Co3SnGe2 in P6/mmm, hexagonal / r2SCAN+rVV10 / cell volume per atom: 14.2 Å^3/atom
B2Al3N3P2 in R3m, rhombohedral / DFT-PBEsol / single-crystal elastic constant C33: 407.7 GPa / single-crystal elastic constant C44: 64.93 GPa / ν (Hill average): 0.348 / HV (empirical estimate): 7.922 GPa / polycrystalline longitudinal sound velocity: 8.559 km s⁻¹ / transverse sound velocity vt of the polycrystalline aggregate: 4.137 km s⁻¹
Ir4LaSrGe4 in Cmmm, orthorhombic / r2SCAN+SOC / D(E) averaged from about 0.2 eV below to about 0.2 eV above EF: 0.338 states/eV per atom
ZnMg4S3Se2 in R3m, rhombohedral, under biaxial strain of -1% in the (0001) plane / optPBE-vdW / elastic strain energy: 1.684 meV/atom / average of the two in-plane principal stresses (tension taken as positive): -1.065 GPa
CdZn5Se6 in P31m, trigonal / PET-OMat-S (machine-learned potential) / cell volume per atom: 24.6 Å^3/atom
InGa5As6 in P3m1 / GFN1-xTB (tight binding) / Voigt–Reuss–Hill shear modulus: 27.31 GPa / VRH-averaged elastic modulus E: 70.95 GPa / single-crystal elastic constant C11: 97.79 GPa / single-crystal elastic constant C12: 41.42 GPa / single-crystal elastic constant C13: 31.75 GPa / single-crystal elastic constant C33: 124.4 GPa
PbNa2OTe in P4/mmm, tetragonal / r2SCAN+D3(BJ) (remark: doubtful: it includes the strain energy of another functional's geometry) / formation energy from the elements: -1.18 eV per atom
Al3Co2Ru in P4/mmm, tetragonal / DFT-PBEsol / ρ(300 K): 6.9 μΩ cm
half-Heusler CuMgSb / DFT (r2SCAN) / cell volume per atom: 19.7 Å^3/atom [expt.: volume 19.55 Å³/atom (diffraction)]
AlB2 in P6/mmm, hexagonal / PET-OMAD-S (machine-learned potential) / single-crystal elastic constant C44: 26.82 GPa / ω_max(Γ) of the simulation cell: 937.7 cm-1 / ν (Hill average): 0.262 / polycrystalline longitudinal sound velocity: 10.11 km s⁻¹ / transverse sound velocity vt of the polycrystalline aggregate: 5.740 km s⁻¹ / θD from the mean sound velocity: 932.6 K
SnGe6C in P3m1, trigonal / MACE-MPA-0 (machine-learned potential) (remark: without LO-TO splitting) / top zone-centre optical mode: 435 cm-1
HgRbP in P4/nmm, tetragonal / optPBE-vdW / computed energy band gap: 0.00 eV
Hg2Au3 in I4/mmm, tetragonal / r2SCAN+SOC (remark: doubtful) / D(E) averaged from about 0.2 eV below to about 0.2 eV above EF: 0.318 states/eV per atom
ReK2RbO4 in I-4, tetragonal, under biaxial strain of -1.6% in the (001) plane / SevenNet-0 (machine-learned potential) / elastic strain energy: 1.611 meV/atom / average of the two in-plane principal stresses (tension taken as positive): -0.748 GPa
Sc5Ni3 in P4/mmm / DFT (r2SCAN) / cell volume per atom: 18.2 Å^3/atom
CaSr5O6 in C2/m, monoclinic / DFT (r2SCAN) (remark: doubtful: two programs disagree under PBEsol) / lattice thermal conductivity (κxx + κyy + κzz)/3 at 300 K: 6.768 W m⁻¹ K⁻¹ / mean κ_lat of the monoisotopic crystal at T = 300 K: 6.782 W m⁻¹ K⁻¹